| Compound | Symmetry | System | Functional | Result | lab value |
|---|---|---|---|---|---|
| Br3Rb | No. 123 | - | DD-r2SCANH with spin-orbit coupling | calculated band gap 2.77 eV | - |
| AsCNb2 MAX phase | - | - | r2SCAN+rVV10 | magnetic moment 0.00 μB/atom | - |
| YCuTe2 | P2/m | - | derived from a calculation of effective masses (r2SCAN on HSE06+D3's structure, without spin-orbit coupling) | contrast between the electrons' and the holes' directions in r2SCAN 2.3 | - |
| Ba2BeO8P2 | No. 7 | - | r²SCAN | formation energy -2.98 eV/atom | - |
| mullite-type Bi2Ga4O9 | - | - | r²SCAN | volume 13.0 Å³/atom | volume = 12.65 Å³/atom (293 K, diffraction) |
| InMg3 | No. 65 | - | r²SCAN | volume 22.7 Å³/atom | - |
| CaPd2Ga2 | I4/mmm | - | PBEsol | formation energy -0.66 eV/atom | - |
| BrCl2Ge2Li | No. 164 | - | HSE06 | calculated least direct gap 1.10 eV | - |
| P2RbRh2 | No. 139 | - | r²SCAN | phonon-limited resistivity at 300 K along the best direction in r2SCAN 13.85 μΩ cm | - |
| CuPtTe3 | No. 160 | - | optB86b-vdW | volume 25.1 Å³/atom | - |
| CaMg5Sb4 | No. 119 | - | r2SCAN+rVV10 | magnetic moment 0.00 μB/atom | - |
| rutile (O2Ti) | - | - | PBEsol | magnetic moment 0.00 μB/atom | - |
| tetragonal BiOI | P4/nmm | - | r²SCAN | formation energy -1.05 eV/atom | - |
| YAgSn | P63mc | - | r²SCAN | volume 23.8 Å³/atom | - |
| InTiTaO6 | P42nm | - | HSE06 | formation energy -2.65 eV/atom | - |
| In2PbTe4 | No. 82 | - | r²SCAN | volume 40.3 Å³/atom | - |
| Al9BaRh2 | No. 191 | - | r²SCAN | magnetic moment 0.00 μB/atom | - |
| H2InLu2 | No. 139 | - | r²SCAN | resistivity at 300 K 20.5 μΩ cm | - |
| BaSe3 | No. 113 | - | r2SCAN+rVV10 | lowest optical vibration 63 cm⁻¹; highest vibration at Γ, with the longitudinal shift 255 cm⁻¹; frequency of Ba in step with its own copies 81 cm⁻¹ | - |
| orthorhombic CdF3K | - | - | HSE06 | calculated least direct gap 5.42 eV | - |
| Rb3Au3Sb2 | R-3m | - | r2SCAN+rVV10, averaged at 300 K | mean hole mass 0.55 mₑ | - |
| FLuS | No. 129 | temperature: 300 | r²SCAN | share of the heat-carrying phonons' scattering that is by four-phonon collisions at 300 K by the Boltzmann equation in r2SCAN 7 %; free path beyond which half of the heat is carried at 300 K by the Boltzmann equation in r2SCAN 17.0 nm | - |
| BaO2Zn | No. 63 | - | G0W0 with spin-orbit coupling | calculated band gap 3.13 eV | - |
| KMn2SbSe | C2/m | - | r2SCAN+rVV10 | electron effective mass 1.31 m_e | - |